orthorhombic tridymite (SiO2) (C2221) (+1.5% uniaxial strain along [010]) was studied in Tersoff (force field), where its volume equals 15.7 Å³/atom. Measurements on unstrained SiO2 (C2221) find a volume of 15.08 Å³/atom (diffraction).
siderite (ferrous carbonate) (R-3c) (uniaxial [1-100] strain of +3%, laterally clamped) was studied in r²SCAN, where its calculated band gap equals 0.00 eV.
orthorhombic SrFe2ZrO6 (Imm2) (+0.5% biaxial strain parallel to (001)) was studied in MACE-MPA-0 (machine-learned potential), where its volume equals 12.1 Å³/atom.
cubic PtTl4 (Im-3m) (under an applied pressure of 2 GPa) was studied in GGA-PBE, where its density of states within about 0.2 eV of the Fermi level equals 0.613 states/eV per atom.
Sc2Mn2N3Cl3 (P-6m2) was studied in PET-OMat-S (machine-learned potential), where its bulk modulus equals 52 GPa.
monoclinic CoNi3Si4 (Pm) (+1% uniaxial strain parallel to [010]) was studied in GGA-PBE (remark: doubtful), where its energy relative to the unstrained cell equals 0.095 meV/atom.
Within PET-OMat-S (machine-learned potential), hexagonal Rb5AgSe3 (P-62m) is found to have a volume of 42.6 Å³/atom.
PbFCl (P63/mmc) (+1% uniaxial strain along [0001]) was studied in GGA-PBE (remark: without LO-TO splitting), where its top optical phonon equals 238 cm-1.
Within rigid-ion Morse (force field), Ba2SrTi3O9 (Pmm2) (-1.2% uniaxial strain along [001]) (remark: doubtful) is found to have an energy relative to the unstrained cell of 0.827 meV/atom and a uniaxial stress, positive in tension of -1.777 GPa.
Within SCAN, orthorhombic Ga2PN (Ima2) (Ima2 ordered phase) (remark: doubtful: it includes the strain energy of another functional's geometry) is found to have an energy of formation of -0.27 eV/atom.
hexagonal Ti3Co3GeSi2 (P-6) (+2.4% uniaxial strain parallel to [1-100]) was studied in GGA-PBEsol, where its density of states within about 0.2 eV of the Fermi level equals 0.834 states/eV per atom.
Within GGA-PBE, a two-dimensional crystal of HfZrSe4 (in-plane εxx = εyy = +2%) is found to have an ionization energy of 5.77 eV.
Within r²SCAN, tetragonal Co2Ni3Si10 (I4/mmm) (-2.25% biaxial strain parallel to (001)) is found to have a density of states within about 0.4 eV of the Fermi level of 0.146 states/eV per atom.
K2NaYF6 (Fm-3m) was studied in GGA-PBE, where its bulk modulus equals 35 GPa.
rhombohedral SnGe4SeTe4 (R3m) (+1.5% uniaxial strain parallel to [0001]) was studied in PET-OMat-S (machine-learned potential), where its volume equals 28.7 Å³/atom.
Sb (Pm-3m) was studied in GGA-PBEsol, where its highest zone-centre vibration of the computed cell equals 96.78 cm⁻¹.